First-principles data

Calculations on tetragonal Fe2CoPd in I4/mmm with r2SCAN yield a net magnetic moment μ of 1.94 μ_B/atom.

With HSE06, we obtain for Cd3Hg2SeTe4 in R3m a theoretical direct gap Eg,dir of 0.644 eV.

With optPBE-vdW, we obtain for cubic Ru2CoSi in F-43m a V/N of 13.1 Å^3/atom.

Calculations on rhombohedral InSbSe2 in R-3m with LDA (remark: without LO-TO splitting) yield a top zone-centre optical mode of 153 cm^-1.

Calculations on monoclinic Tl3V2CrO6 in C2/m with PBE+U yield a lattice parameter a of 15.78 angstrom, a unit-cell parameter b of 3.176 angstrom, a c-axis lattice parameter of 8.481 angstrom and a lattice angle β of the conventional cell of 118.0 degrees.

Calculations on orthorhombic MnFe6Ga6 in Immm with r2SCAN yield a lattice parameter a of 4.951 angstrom, a unit-cell parameter b of 8.412 angstrom, a c-axis lattice parameter of 8.555 angstrom, a density of 7.535 g/cm3 and a mean nearest-neighbor separation of 2.510 angstrom.

With MACE-MPA-0+D3(BJ) (machine-learned potential), we obtain for monoclinic sulphur in P2_1/c (under 3 GPa pressure) a V/N of 22.3 Å^3/atom. As measured, S (Fddd) at ambient pressure has a volume of 25.52 Å³/atom (diffraction).

Calculations on monoclinic Fe2Pd2Ni3 in C2/m ((001)-plane biaxial strain: +0.8%) with r2SCAN yield a net magnetic moment μ of 1.27 μ_B/atom.